First-principles data

orthorhombic LaTa$_3$O$_9$ (Pnma) / DFT (r2SCAN) / calculated max. energy gap near E$_F$ 3.302 eV / calculated energy of the lowest unoccupied state relative to the highest occupied state 3.302 eV [observed: LaTa3O9 (perovskite): band gap = 3.87 eV]
trigonal Cs$_3$Bi$_2$Cl$_9$ (P321) / TASK / calculated max. energy gap near E$_F$ 4.320 eV / calculated energy of the lowest unoccupied state relative to the highest occupied state 4.320 eV [observed: Cs3Bi2Cl9 (Pnma): optical gap = 3.28 eV (the energy of the exciton peak, at room temperature, by spectroscopic ellipsometry, on a single crystal)]